Calculated properties

[MACE-MPA-0 (machine-learned potential)] InB4NAs4 (R3m, no. 160), biaxially strained by -2.4% in the (10-10) plane: mean atomic volume = 14.0 A^3/atom
[r²SCAN] BaPb3S4 (Cmmm, no. 65), +1.6% uniaxial strain parallel to [010]: theoretical bandgap energy = 1.26 eV
[MACE-MPA-0 (machine-learned potential)] Na2Ag3Br5 (C2/m) (remark: without LO-TO splitting): ω_max(Γ) = 152 cm^-1
[PBEsol] V2Al (Cmcm, no. 63), (010)-plane biaxial strain: +3%, cell clamped out of plane: theoretical bandgap energy = 0.00 eV
[optB86b-vdW] ScZn2Si (P4/mmm, no. 123): E_form = -0.41 eV/atom
[HISS] Ir2NiCuAl4 (Cmmm, no. 65): electronic density of states near the Fermi level (within about 0.2 eV) = 0.178 states/eV per atom
[PBEsol] MoAu2Ag (P4/mmm): mean ρ_0 × λ over crystal directions = 9.261 10⁻¹⁶ Ω m², product of resistivity and electron mean free path in the ab plane = 7.795 10⁻¹⁶ Ω m², out-of-plane (c-axis) ρλ product = 14.84 10⁻¹⁶ Ω m², Poisson's ratio from the Hill-averaged bulk and shear moduli = 0.370, polycrystalline longitudinal sound velocity = 4.072 km s⁻¹, v_t (polycrystal) = 1.847 km s⁻¹
[PET-OMAD-S (machine-learned potential)] Mg2Zn2S3Te (P3m1): elastic stiffness coefficient c44 = 17.59 GPa, Poisson's ratio from the Hill-averaged bulk and shear moduli = 0.337, polycrystalline longitudinal sound velocity = 4.783 km s⁻¹, v_t (polycrystal) = 2.374 km s⁻¹, Debye temperature (elastic) = 278.9 K
[r²SCAN] ordered Mg0.8Zn0.2S (R3m, no. 160), in the Mg4ZnSe5 lattice: average nearest-neighbour interatomic distance = 2.528 Å, average nearest-neighbor distance at the 4-coordinate S site = 2.551 Å
[PBEsol] A15 Nb3Rh, -1% uniaxial strain parallel to [110]: mean atomic volume = 16.6 A^3/atom [measured: unstrained Nb3Rh (Pm-3n): volume 16.73 Å³/atom (diffraction)]
[MS-PBEl] ordered Si0.5Sn0.25Ge0.25 (Cc, no. 9), +2% uniaxial strain parallel to [001]: strain energy per atom = 3.850 meV/atom, applied uniaxial stress (σ > 0 for tension) = 2.690 GPa
[r²SCAN] LuSc3O6 (R3, no. 146): lattice parameter along the a axis = 5.408 Å, c = 14.35 Å, ρ = 5.563 g/cm3, average nearest-neighbour interatomic distance = 2.076 Å, Sc–neighbour distance averaged over the 6 closest atoms = 2.133 Å
[r2SCAN+D4] Ca2CdZnTe4 (I-4, no. 82): CBM effective mass = 0.27 m₀
[HSE06] Si3P4 (Fd-3m, no. 227) (remark: doubtful): electronic density of states near the Fermi level (within about 0.4 eV) = 0.246 states/eV per atom
[vdW-DF2] BaY2Ag3 (P4/mmm, no. 123): electronic density of states near the Fermi level (within about 0.2 eV) = 0.839 states/eV per atom
[SevenNet-0 (machine-learned potential)] ordered Ta0.75Nb0.25Pd (I4/mmm, no. 139): B_0 = 198 GPa
[TASK] 10H-ZnS (P63mc, no. 186), biaxially strained by -0.8% in the (0001) plane: theoretical lowest direct band-gap energy E_dir = 3.893 eV [measured: unstrained ZnS (sphalerite, F-43m): band gap 3.6 eV (at Γ)]
[HISS] Zn2BiSbO6 (R-3, no. 148): B_0 = 163 GPa
[SG4] SrZn2SiAs (I4mm, no. 107): mean atomic volume = 19.6 A^3/atom
[PBEsol+D3] Cu3AgCl4 (I-42m, no. 121): directionally averaged hole effective mass (harmonic mean) = 1.214 m₀
[PBEsol] W2B (I4/mcm), +1.5% uniaxial strain along [100] (remark: without LO-TO splitting): ω_max(Γ) = 582 cm^-1
[HISS] Ba2SiGeSe6 (C2, no. 5): mean atomic volume = 29.5 A^3/atom
[r²SCAN] CaIrAs (P-6m2, no. 187): electronic density of states near the Fermi level (within about 0.2 eV) = 0.585 states/eV per atom, average v_F = 5.439 10⁵ m/s, intraband plasma frequency ω_p (isotropic average) = 5.783 eV, intraband plasma energy for polarisation parallel to the basal plane = 6.840 eV, ħω_p,c = 2.603 eV, mean ρ_0 × λ over crystal directions = 10.56 10⁻¹⁶ Ω m²
[r2SCAN+SOC] AlRuGa (Cmcm, no. 63): E_form = -0.56 eV/atom